Tb2PdAg (Fm-3m) by r²SCAN → bulk modulus B 85 GPa
Gd₇LuGa₈O₂₄ (Cm, #8) by r²SCAN → bulk modulus B 198 GPa
CdAlON (Pca2₁, #29) by r²SCAN → bulk modulus B 154 GPa
RuAuBe2 (Fm-3m) by r²SCAN → bulk modulus B 210 GPa
HoCoGa3Ge (I4/mmm) by r2SCAN+rVV10 → bulk modulus B 95 GPa
Sc₂NbN₃ (I4/mmm, #139) by r²SCAN → bulk modulus B 250 GPa
MgCoGa (Imma, #74) by r²SCAN → bulk modulus B 104 GPa
YFeAl (Imma, #74) by r²SCAN → bulk modulus B 82 GPa
Sc3CdN (Pm-3m) by r²SCAN → bulk modulus B 111 GPa
alpha-Mg by r2SCAN+rVV10 → bulk modulus B 40 GPa; vs lab value: bulk modulus 35.6 GPa (polycrystal)
La₅AsS₄ (C2/m, #12) by r2SCAN+rVV10 → bulk modulus B 83 GPa
rhombohedral Bi₂Te₃ (R3̄m, #166) by r2SCAN+D4 → bulk modulus B 27 GPa; vs lab value: bulk modulus 32.5 GPa (alpha, rhombohedral tetradymite)
SbAsSe₃ (Pnma, #62) by r2SCAN+rVV10 → bulk modulus B 32 GPa
RaGaAlSe₄ (P4/nbm, #125) by r2SCAN+rVV10 → bulk modulus B 31 GPa
Hf₃Zn₃N (Fd3̄m, #227) by r²SCAN → bulk modulus B 150 GPa
Sr3La(CN2)2F5 (Cm) by r²SCAN → bulk modulus B 83 GPa